In2Ag2GeSe6 (space group #9), (010) face
functional: r²SCAN+rVV10
specific surface energy: 0.46 J m⁻²

silver copper tin telluride (AgCuSnTe3) (space group #11), (001) face
functional: BEEF-vdW, on RPBE's structures
remark: relaxed again to a volume 11% larger than its try's
energy of adsorption Ead of hydrogen at the BEEF-vdW level: 0.33 eV

Zn2BaSi2O7 (space group #63)
functional: r²SCAN+rVV10
net spin moment: 0.00 Bohr magnetons per atom

AuBi23Te24Se24 (space group #8), (010) face
functional: r²SCAN+rVV10
specific surface energy: 0.46 J m⁻²

CaPd4Sn2 (space group P42/mnm), (201) surface
functional: r²SCAN
specific surface energy: 1.05 J m⁻²

MgCdSi2As4 (space group I-4), interstitial F
functional: the study of a defect in DD-RSH-CAM (with r²SCAN's lattice and size correction)
DD-RSH-CAM donor ionization energy: 1.32 eV
defect acceptor level above the VBM (DD-RSH-CAM): 0.61 eV
depth of the deepest CTL from the closest band edge (DD-RSH-CAM functional): 0.61 eV

calcium titanium cobalt germanide (CaTi7Co16Ge8) (space group #225)
functional: r²SCAN
E_form: -0.42 eV/atom

CsCl-type RhHf
functional: r²SCAN
E_form: -0.88 eV/atom
experimental value: formation enthalpy -191.6 kJ/mol (experimental value quoted from Topor and Kleppa)